DFT results

* Hf2Ge (I4/mcm, #140), uniaxial strain ε = -1.5% along [110]: r2SCAN lattice constant a 6.561 Å, lattice constant c 5.311 Å, density 12.48 g/cm³, mean distance to the nearest neighbour 2.760 Å, shortest distance from Ge to its first shell of neighbours 2.655 Å, longest distance from Ge to its first shell of neighbours 2.826 Å [experimental value: unstrained Hf2Ge (I4/mcm): a = 6.595 Å (polycrystal, powder X-ray diffraction)]
* hexagonal Mg2Ni, [11-20]–[1-100] shear strain: +0.75%: optB88-vdW density of states within about 0.4 eV of the Fermi level 0.491 states/eV per atom